Calculated properties

At the PET-MAD-S 1.6 (machine-learned potential) level, trigonal SSe5Zn6 (P3m1) shows a shear modulus (Hill average) of 29.56 GPa, a Young's modulus (Hill average) of 76.63 GPa, an elastic constant C11 of 104.4 GPa, an elastic constant C12 of 45.37 GPa, an elastic constant C13 of 35.69 GPa and an elastic constant C33 of 122.8 GPa.
According to CHGNet 0.3.0 (machine-learned potential), tetragonal AuPt (P4/mmm) has a shear modulus (Hill average) of 26.55 GPa, a Young's modulus (Hill average) of 76.39 GPa, an elastic constant C11 of 264.2 GPa, an elastic constant C12 of 184.8 GPa, an elastic constant C13 of 192.7 GPa and an elastic constant C33 of 212.4 GPa.
At the r2SCAN+D3(BJ) level, AgInTe2 (I-42d) shows a shear modulus (Hill average) of 13.91 GPa, a Young's modulus (Hill average) of 37.76 GPa, an elastic constant C11 of 55.26 GPa, an elastic constant C12 of 38.21 GPa and an elastic constant C13 of 38.75 GPa.
According to r2SCAN+rVV10, tetragonal As2In3P (I-4m2) has a shear modulus (Hill average) of 30.36 GPa, a Young's modulus (Hill average) of 78.52 GPa, an elastic constant C11 of 111.2 GPa, an elastic constant C12 of 28.47 GPa and an elastic constant C13 of 50.17 GPa.
At the LDA level, rhombohedral PbS2Sn (R-3m) shows a shear modulus (Hill average) of 36.67 GPa, a Young's modulus (Hill average) of 92.58 GPa, an elastic constant C11 of 111.2 GPa, an elastic constant C12 of 32.00 GPa, an elastic constant C13 of 51.04 GPa and an elastic constant C33 of 94.15 GPa.
At the SevenNet-0 (machine-learned potential) level, tetragonal BaCuGaP2 (I-4m2) shows a shear modulus (Hill average) of 13.01 GPa, a Young's modulus (Hill average) of 35.85 GPa, an elastic constant C11 of 96.22 GPa, an elastic constant C12 of 36.08 GPa, an elastic constant C13 of 34.68 GPa and an elastic constant C33 of 54.11 GPa.
According to SevenNet-0 (machine-learned potential), trigonal Cd6Se5Te (P3m1) has a shear modulus (Hill average) of 11.44 GPa, a Young's modulus (Hill average) of 31.45 GPa, an elastic constant C11 of 56.81 GPa, an elastic constant C12 of 35.90 GPa, an elastic constant C13 of 31.20 GPa and an elastic constant C33 of 65.61 GPa.
At the PET-MAD-S 1.6 (machine-learned potential) level, trigonal MgPbSSe (P3m1) shows a shear modulus (Hill average) of 31.47 GPa, a Young's modulus (Hill average) of 79.26 GPa, an elastic constant C11 of 94.40 GPa, an elastic constant C12 of 33.79 GPa, an elastic constant C13 of 30.41 GPa and an elastic constant C33 of 117.5 GPa.
At the MACE-MPA-0+D3(BJ) (machine-learned potential) level, trigonal GaLaTe3 (P3m1) (remark: doubtful: it relaxed to a cell whose proportions differ from the given one's by over 8%) shows a shear modulus (Hill average) of 8.27 GPa, a Young's modulus (Hill average) of 23.06 GPa, an elastic constant C11 of 47.25 GPa, an elastic constant C12 of 30.53 GPa, an elastic constant C13 of 33.31 GPa and an elastic constant C33 of 37.55 GPa.
At the GFN1-xTB (tight binding) level, zinc-blende GaN (F-43m) shows a shear modulus (Hill average) of 54.43 GPa, a Young's modulus (Hill average) of 137.6 GPa, an elastic constant C11 of 147.3 GPa, an elastic constant C12 of 72.23 GPa, an elastic constant C44 of 69.85 GPa and a Poisson's ratio (Hill average) of 0.264. Experimentally, it has a C11 of 285 GPa (4.7 K, picosecond acoustics). Experimentally, GaN (F-43m) has a Young's modulus of 293 GPa (film, Berkovich nanoindentation), a C12 of 149 GPa (film, 515 nm, 295 K, surface Brillouin scattering) and a C44 of 157.7 GPa (film, 515 nm, 295 K, surface Brillouin scattering). Experimentally, GaN (P63mc) has a shear modulus of 118 GPa and a Poisson's ratio of 0.18 (single crystal, 298 K).
At the r2SCAN level, YPdBi (F-43m) (on the lattice of YNiBi) shows a shear modulus (Hill average) of 55.76 GPa, a Young's modulus (Hill average) of 147.6 GPa, an elastic constant C11 of 213.1 GPa, an elastic constant C12 of 102.2 GPa and an elastic constant C44 of 55.96 GPa.
According to PET-OMat-S+D3(BJ) (machine-learned potential), monoclinic GaInN6Sc4 (C2/m) has a shear modulus (Hill average) of 114.7 GPa and a Young's modulus (Hill average) of 289.0 GPa.
According to MACE-MPA-0 (machine-learned potential), double perovskite La2MgO6Zr has a shear modulus (Hill average) of 67.08 GPa and a Young's modulus (Hill average) of 172.7 GPa.
According to MACE-MPA-0 (machine-learned potential), orthorhombic ordered HfSn0.5Si0.5O4 (Imm2) has a shear modulus (Hill average) of 105.7 GPa, a Young's modulus (Hill average) of 270.2 GPa, a highest zone-centre vibration of the computed cell of 800.6 cm⁻¹, an energy relative to the Cmm2 order of -5.776 meV/atom, a Poisson's ratio (Hill average) of 0.278 and a longitudinal speed of sound in a polycrystal of 6.701 km/s.
According to PET-OMat-S (machine-learned potential), trigonal As2Ga3P (P3m1) has a shear modulus (Hill average) of 40.75 GPa, a Young's modulus (Hill average) of 100.8 GPa, an elastic constant C11 of 124.7 GPa, an elastic constant C12 of 36.68 GPa, an elastic constant C13 of 29.08 GPa and an elastic constant C33 of 134.9 GPa.
At the PBE level, Ge (I4/mmm) (remark: doubtful) shows a shear modulus (Hill average) of 31.96 GPa, a Young's modulus (Hill average) of 77.53 GPa, an elastic constant C11 of 88.93 GPa, an elastic constant C12 of 31.18 GPa, an elastic constant C13 of 16.42 GPa and an elastic constant C33 of 99.62 GPa. When Ge (Fd-3m) is measured, the shear modulus is 54.6 GPa and the Young's modulus is 131.6 GPa (isotropic aggregate from single-crystal elastic data).